{"compound": "FeCo4Pt6Zn", "space_group": "Pmm2", "method": "DFT (PBEsol)", "ρ [g/cc]": 15.99, "mean nearest-neighbour distance [Å]": 2.622, "a-axis length [Å]": 2.689, "lattice constant b [Å]": 5.388, "c lattice constant [Å]": 10.95, "mean Zn-site bond distance (CN = 12) [Å]": 2.676}
{"compound": "ordered CdS0.8Se0.2", "space_group": "I4/m, no. 87", "method": "DFT (PBEsol)", "ρ [g/cc]": 6.289, "mean nearest-neighbour distance [Å]": 2.675, "a-axis length [Å]": 8.625, "c lattice constant [Å]": 5.462, "mean Cd-site bond distance (CN = 6) [Å]": 2.729}
{"compound": "fluorite ceric oxide", "method": "DFT (PBEsol)", "ρ [g/cc]": 7.269, "mean nearest-neighbour distance [Å]": 2.337, "a-axis length [Å]": 5.398, "mean Ce-site bond distance (CN = 8) [Å]": 2.337, "measured": "density = 7.3 g/cm³ (approximate), a = 5.4 Å (fluorite, powder, X-ray diffraction)"}
{"compound": "Ag2NiGeSe4", "space_group": "I-4", "system": "spins alternating (001) planes", "method": "DFT (PBEsol)", "ρ [g/cc]": 5.991, "mean nearest-neighbour distance [Å]": 2.376}
{"compound": "chalcopyrite magnesium silicon diphosphide", "method": "r2SCAN meta-GGA", "ρ [g/cc]": 2.285, "mean nearest-neighbour distance [Å]": 2.323, "a-axis length [Å]": 5.713, "c lattice constant [Å]": 10.18, "mean Mg-site bond distance (CN = 4) [Å]": 2.541, "measured": "density = 2.29 g/cm³ (chalcopyrite, from lattice constants), a = 5.721 Å"}
{"compound": "ordered Ga0.75Al0.25P", "space_group": "Cm, no. 8", "method": "r2SCAN meta-GGA", "ρ [g/cc]": 3.678, "mean nearest-neighbour distance [Å]": 2.360, "a-axis length [Å]": 14.32, "lattice constant b [Å]": 3.848, "c lattice constant [Å]": 6.662, "lattice angle β of the conventional cell [deg]": 117.7}
{"compound": "Hg3Ga2O6", "space_group": "R-3c", "method": "HSE06 hybrid DFT", "ρ [g/cc]": 6.592, "mean nearest-neighbour distance [Å]": 1.836, "a-axis length [Å]": 9.844, "c lattice constant [Å]": 15.08, "mean Hg-site bond distance (CN = 10) [Å]": 3.040}
{"compound": "ordered Sr2.5Ca0.5Al2", "space_group": "P4/mmm, no. 123", "method": "r2SCAN meta-GGA", "ρ [g/cc]": 2.823, "mean nearest-neighbour distance [Å]": 3.468, "a-axis length [Å]": 3.989, "c lattice constant [Å]": 21.66, "mean Al-site bond distance (CN = 8) [Å]": 3.418}
{"compound": "NbTe2", "space_group": "Pa-3", "method": "r2SCAN+D3(BJ)", "ρ [g/cc]": 7.228, "mean nearest-neighbour distance [Å]": 2.813, "a-axis length [Å]": 6.839, "minimum pair distance r_min around Nb sites [Å]": 2.813, "measured": "NbTe2 (hexagonal): density = 7.6 g/cm³ (298 K)"}
{"compound": "CoFe4Mn2Pd", "space_group": "I4/mmm, no. 139", "method": "DFT (PBEsol)", "remark": "doubtful", "ρ [g/cc]": 9.362, "mean nearest-neighbour distance [Å]": 2.458, "a-axis length [Å]": 3.525, "c lattice constant [Å]": 14.23, "mean Mn-site bond distance (CN = 12) [Å]": 2.463}
{"compound": "NiSc2Si4", "space_group": "Ibam, no. 72", "method": "r2SCAN meta-GGA", "ρ [g/cc]": 3.650, "mean nearest-neighbour distance [Å]": 2.416, "a-axis length [Å]": 8.244, "lattice constant b [Å]": 10.89, "c lattice constant [Å]": 5.289, "mean radius of the first coordination shell around the silicon site [Å]": 2.317}
{"compound": "K2SrSb2O7", "space_group": "I4/mmm", "method": "DFT (PBEsol)", "ρ [g/cc]": 5.050, "mean nearest-neighbour distance [Å]": 2.138, "a-axis length [Å]": 3.994, "c lattice constant [Å]": 21.49, "mean Sb-site bond distance (CN = 6) [Å]": 2.001}
{"compound": "Cd2HgS4Zn", "space_group": "Pm, no. 6", "method": "r2SCAN meta-GGA", "ρ [g/cc]": 5.347, "mean nearest-neighbour distance [Å]": 2.447, "a-axis length [Å]": 6.675, "lattice constant b [Å]": 4.064, "c lattice constant [Å]": 7.087, "lattice angle β of the conventional cell [deg]": 90.05}
{"compound": "Co2NiSi3Ti3", "space_group": "P3m1, no. 156", "method": "r2SCAN meta-GGA", "ρ [g/cc]": 5.215, "mean nearest-neighbour distance [Å]": 2.359, "a-axis length [Å]": 3.832, "c lattice constant [Å]": 10.13, "mean radius of the first coordination shell around the titanium site [Å]": 2.619}
{"compound": "C8H21NO4Se", "space_group": "P-1, no. 2", "method": "rVV10", "ρ [g/cc]": 1.569, "mean nearest-neighbour distance [Å]": 1.154, "a-axis length [Å]": 8.213, "lattice constant b [Å]": 8.595, "c lattice constant [Å]": 9.454, "mean Se-site bond distance (CN = 4) [Å]": 1.696}
{"compound": "Si", "space_group": "R-3m", "method": "r2SCAN meta-GGA", "ρ [g/cc]": 3.366, "mean nearest-neighbour distance [Å]": 2.620, "a-axis length [Å]": 2.620, "c lattice constant [Å]": 20.98, "mean Si-site bond distance (CN = 12) [Å]": 2.699, "measured": "Si (Fd-3m): density = 2.3283 g/cm³ (293 K)"}